First-principles data

Task: estimate the r²SCAN+U shifted to the HSE06 gap result for gadolinium chromium borate in R32, rhombohedral.
Answer: long-wavelength index of refraction 1.90, optical permittivity ε_opt 3.59, real part of the complex refractive index at 589 nm 1.93, zero-frequency electronic birefringence Δn(0) 0.075, optical birefringence at 589 nm 0.080 and constringence 41

Task: estimate the r²SCAN shifted to the HSE06 gap result for RbDy₂CuSeS₃ in Cmcm, orthorhombic.
Answer: long-wavelength index of refraction 2.40, optical permittivity ε_opt 5.76, real part of the complex refractive index at 589 nm 2.59, zero-frequency electronic birefringence Δn(0) 0.152, optical birefringence at 589 nm 0.191 and optical absorption edge at 1 μm⁻¹ (direct transitions only) 2.17 eV

Task: estimate the r²SCAN shifted to the HSE06 gap result for Ca2SiS4 in P21.
Answer: long-wavelength index of refraction 2.18, optical permittivity ε_opt 4.74, real part of the complex refractive index at 589 nm 2.25, zero-frequency electronic birefringence Δn(0) 0.031, optical birefringence at 589 nm 0.035 and constringence 22

Q: What does r²SCAN+rVV10 shifted to the HSE06 gap give for C₇H₁₅NO₃ in P2₁, monoclinic?
A: The long-wavelength index of refraction is 1.58, the optical permittivity ε_opt is 2.50, the real part of the complex refractive index at 589 nm is 1.59, the zero-frequency electronic birefringence Δn(0) is 0.045, the optical birefringence at 589 nm is 0.048 and the constringence is 70.

Task: estimate the r²SCAN+rVV10 shifted to the HSE06 gap result for Rb₂TlZnCl₅ in I4/mcm, tetragonal.
Answer: long-wavelength index of refraction 1.75, optical permittivity ε_opt 3.08, real part of the complex refractive index at 589 nm 1.79, zero-frequency electronic birefringence Δn(0) 0.026, optical birefringence at 589 nm 0.032 and constringence 34

Q: What does r²SCAN+rVV10 shifted to the HSE06 gap give for Nd₂H₂I₃Br in P3m1, trigonal?
A: The long-wavelength index of refraction is 2.25, the optical permittivity ε_opt is 5.06, the real part of the complex refractive index at 589 nm is 2.35, the zero-frequency electronic birefringence Δn(0) is 0.041, the optical birefringence at 589 nm is 0.055 and the constringence is 17.

Q: What does r²SCAN+U shifted to the HSE06 gap give for Na₂NiV₂O₄F₆·2H₂O in P2₁/c, monoclinic?
A: The long-wavelength index of refraction is 1.76, the optical permittivity ε_opt is 3.09, the real part of the complex refractive index at 589 nm is 1.80, the zero-frequency electronic birefringence Δn(0) is 0.300, the optical birefringence at 589 nm is 0.342 and the constringence is 24.

Q: What does r²SCAN+rVV10 shifted to the HSE06 gap give for Rb2GdTbS4 in P-3m1?
A: The long-wavelength index of refraction is 2.17, the optical permittivity ε_opt is 4.69, the real part of the complex refractive index at 589 nm is 2.27, the zero-frequency electronic birefringence Δn(0) is 0.091, the optical birefringence at 589 nm is 0.116 and the constringence is 15.

Q: What does r²SCAN+rVV10 shifted to the HSE06 gap give for Li₂C₂N₈·2H₂O in P-1, triclinic?
A: The long-wavelength index of refraction is 1.69, the optical permittivity ε_opt is 2.86, the real part of the complex refractive index at 589 nm is 1.72, the zero-frequency electronic birefringence Δn(0) is 0.376, the optical birefringence at 589 nm is 0.409 and the constringence is 34.

Q: What does r²SCAN+rVV10 shifted to the HSE06 gap give for C₁₅H₂₆O₃S in P1, triclinic?
A: The long-wavelength index of refraction is 1.63, the optical permittivity ε_opt is 2.67, the real part of the complex refractive index at 589 nm is 1.65, the zero-frequency electronic birefringence Δn(0) is 0.041, the optical birefringence at 589 nm is 0.045 and the constringence is 60.

Task: estimate the r²SCAN shifted to the HSE06 gap result for CsNb(PO4)2 in C2/m.
Answer: long-wavelength index of refraction 1.73, optical permittivity ε_opt 2.98, real part of the complex refractive index at 589 nm 1.77, zero-frequency electronic birefringence Δn(0) 0.033, optical birefringence at 589 nm 0.042 and constringence 24

Task: estimate the r²SCAN shifted to the HSE06 gap result for Sr2LuTaO6 in P21/c.
Answer: long-wavelength index of refraction 1.96, optical permittivity ε_opt 3.85, real part of the complex refractive index at 589 nm 2.00, zero-frequency electronic birefringence Δn(0) 0.009, optical birefringence at 589 nm 0.009 and constringence 40

Task: estimate the r²SCAN+rVV10 shifted to the HSE06 gap result for Ba₃Bi₂Se₆ in C2/m, monoclinic.
Answer: long-wavelength index of refraction 2.87, optical permittivity ε_opt 8.22, real part of the complex refractive index at 589 nm 3.42, zero-frequency electronic birefringence Δn(0) 0.225, optical birefringence at 589 nm 0.597 and optical absorption edge at 1 μm⁻¹ (direct transitions only) 1.94 eV

Task: estimate the r²SCAN shifted to the HSE06 gap+SOC result for NaAgPb₂Br₆ in R3, rhombohedral.
Answer: long-wavelength index of refraction 2.13, optical permittivity ε_opt 4.56, real part of the complex refractive index at 589 nm 2.27, zero-frequency electronic birefringence Δn(0) 0.033, optical birefringence at 589 nm 0.043 and constringence 9.8

Task: estimate the r²SCAN+rVV10 shifted to the HSE06 gap result for Tl₂PaI₄Br₂ in C2/m, monoclinic.
Answer: long-wavelength index of refraction 2.04, optical permittivity ε_opt 4.15, real part of the complex refractive index at 589 nm 2.10, zero-frequency electronic birefringence Δn(0) 0.056, optical birefringence at 589 nm 0.064 and constringence 24

Task: estimate the r²SCAN shifted to the HSE06 gap result for β-bismuth triborate.
Answer: long-wavelength index of refraction 1.88, optical permittivity ε_opt 3.52, real part of the complex refractive index at 589 nm 1.91, zero-frequency electronic birefringence Δn(0) 0.043, optical birefringence at 589 nm 0.046 and constringence 40
Experimentally, BiB3O6 (C2) has a refractive index of 1.9518 (at 589 nm, greatest principal value). Experimentally, BiB3O6 (monoclinic, C2) has an electronic permittivity of 2.9 (single crystal, along b, 300 K, polarized IR reflectivity).